At the revTPSS level, ScAg2 (I4/mmm) shows a volume per atom of 18 Å^3/atom. According to r2SCAN0, cubic cobaltous oxide (Fm-3m) has a calculated minimum vertical gap between the valence and conduction bands of 5.78 eV. Experimentally, Ru2TiSi (Fm-3m) has a = 5.96 Å (L2_1, powder, XRD Rietveld refinement). According to optB88-vdW, Heusler Ru2TiSi has a unit-cell edge length a of 6.000 Å. Experimentally, ZrIrSn (P-62m) has a volume of 18.88 Å³/atom (diffraction). At the OFR2 level, ZrIrSn (P-62c) shows a volume per atom of 19 Å^3/atom.